compound & space group & system & functional & remark & result & experimental value \\
\hline
ordered ZnS$_{0.75}$Te$_{0.125}$Se$_{0.125}$ & No. 6 & - & Stillinger-Weber (force field) & without LO-TO splitting & highest-frequency Γ mode without LO–TO splitting 454 cm-1 & - \\
C$_{2}$SeTiZr$_{4}$ & No. 187 & - & HSE06 & - & computed band gap 0.00 eV & - \\
Ir$_{2}$NpSi$_{2}$ & No. 129 & +2.25% axial strain in the [001] direction & PBEsol & not the ground state & lowest optical phonon frequency at Γ (imaginary shown as negative) 57.90 cm-1 & - \\
PtZn2Ag2 & Cm & - & PET-OMAD-S (machine-learned potential) & - & formation enthalpy -0.20 eV/atom & - \\
C5H8O3S2 & P21/c & at 1 GPa & r2SCAN+D3(BJ) & - & electron effective mass 2.01 m0 & - \\
NaHoS2 & R-3m & - & PET-OMat-S (machine-learned potential) & not the ground state & atomic volume 22.7 Å³/atom & volume = 22.39 Å³/atom (293 K, diffraction) \\
GaMnMo$_{4}$Se$_{8}$ & No. 216 & under biaxial strain of -1% in the (111) plane & PBEsol & - & atomic volume 20.1 Å³/atom & - \\
Fe5PdNi6 & Cmmm & -3% uniaxial strain along [100] & PBEsol & - & average DOS within approximately ±0.4 eV of the Fermi level 0.895 states/eV per atom; spin polarisation near the Fermi level -41.09 %; largest local magnetic moment (spin contribution) 2.708 Bohr magnetons; ΔE vs. the undeformed cell 4.496 meV/atom; uniaxial stress σ (positive in tension) -3.754 GPa & - \\
AlCuNi$_{2}$ & No. 123 & - & LDA & - & average DOS within approximately ±0.2 eV of the Fermi level 0.262 states/eV per atom; average Fermi velocity 4.428 10⁵ m/s & - \\
Ba5AuZn4 & P4/mmm & - & GAM & - & formation enthalpy -0.10 eV/atom & - \\
Cd3MgS2Se2 & Cmmm & +0.5% uniaxial strain along [010] & LDA & - & atomic volume 20.1 Å³/atom & - \\
Li$_{5}$NiTi$_{2}$ & No. 139 & - & HSE06 & - & formation enthalpy 0.32 eV/atom & - \\
CrMo$_{8}$ & No. 139 & under biaxial strain of -1% in the (001) plane & r2SCAN & - & ε$_{⊥}$ (normal to the (001) plane) 0.621 % & - \\
Al$_{3}$IrMo$_{3}$Pt & No. 143 & P3 site ordering, fraction of unlike pairs = 58% & HSE06 & - & computed band gap 0.00 eV & - \\
C$_{4}$H$_{6}$N$_{6}$S$_{3}$ & No. 15 & - & r2SCAN+rVV10 & - & formation enthalpy 0.02 eV/atom & - \\
Ru5Co2Ni5 & C2/m & on the lattice of Fe5Co2Ni5 & HSE06 & - & total magnetic moment per atom 0.85 μB/atom & - \\
Ir$_{5}$Ru$_{4}$ & No. 139 & - & PBEsol+SOC & - & average DOS within approximately ±0.2 eV of the Fermi level 0.896 states/eV per atom & - \\
CuIn$_{4}$La$_{2}$Pd$_{3}$ & No. 115 & constrained to the La$_{2}$Pd$_{3}$CuAl$_{4}$ lattice & PBEsol & doubtful & average DOS within approximately ±0.2 eV of the Fermi level 0.576 states/eV per atom & - \\
AgAu$_{2}$Sn & No. 36 & - & PBEsol & - & formation enthalpy -0.04 eV/atom & - \\
ZrS (zirconium monosulfide) & No. 129 & under biaxial strain of +1.5% in the (110) plane & r2SCAN & - & unit-cell edge length a 3.617 Å; lattice parameter c 5.644 Å; mass density 5.546 g/cm3; mean nearest-neighbour (NN) spacing 2.613 Å; smallest first-neighbour distance of sulfur 2.613 Å; maximum first-shell S–neighbour separation r$_{max}$ 2.942 Å & unstrained ZrS (tetragonal, P4/nmm): a = 3.55, c = 6.31 Å \\
L12 Fe$_{3}$Ge & - & - & PBEsol+DMFT & - & computed band gap 0.00 eV & - \\
SnTe$_{2}$ (tin ditelluride) & No. 186 & ε = +3% along [0001], all other strain components zero & LDA & - & computed band gap 0.00 eV & - \\
TaW$_{7}$ & No. 12 & +1.6% axial strain in the [100] direction & r2SCAN & - & atomic volume 16.2 Å³/atom & - \\
Al$_{2}$MgTe$_{4}$ & No. 40 & - & v2-sregTM & - & electron effective mass 0.22 m0 & - \\